* CaPtGeSi2 (space group No. 42): PBEsol cell volume per atom 18 Å³ per atom
* potassium azide (KN3) (space group No. 123): SevenNet-l3i5+D3(BJ) (machine-learned potential) cell volume per atom 17 Å³ per atom; vs measured: KN3 (I4/mcm): volume 16.62 Å³/atom (diffraction)
* ordered PbS0.25Se0.5Te0.25 (space group No. 160), at 6 GPa: r2SCAN+SOC cell volume per atom 27 Å³ per atom
* Sc4Pt4BiSb3 (space group No. 215): PET-OMAD-S (machine-learned potential) cell volume per atom 21 Å³ per atom
* Rb2LaBiTe4 (space group P2/m): PBEsol cell volume per atom 39 Å³ per atom
* wolframite-type gallium tantalate: LDA cell volume per atom 10 Å³ per atom
* Zn2GeSeS3 (space group No. 8): r2SCAN cell volume per atom 22 Å³ per atom
* Al2PN (space group No. 123): PBEsol cell volume per atom 12 Å³ per atom
* NaGdSe2 (space group No. 166), -0.8% biaxial strain in the (0001) plane: HSE06 cell volume per atom 26 Å³ per atom
* LuPdSn (space group No. 189): SevenNet-l3i5 (machine-learned potential) cell volume per atom 21 Å³ per atom
* SrEuIr4Ge4 (space group No. 65): r2SCAN cell volume per atom 19 Å³ per atom
* In2STe2 (space group No. 8): PBEsol cell volume per atom 32 Å³ per atom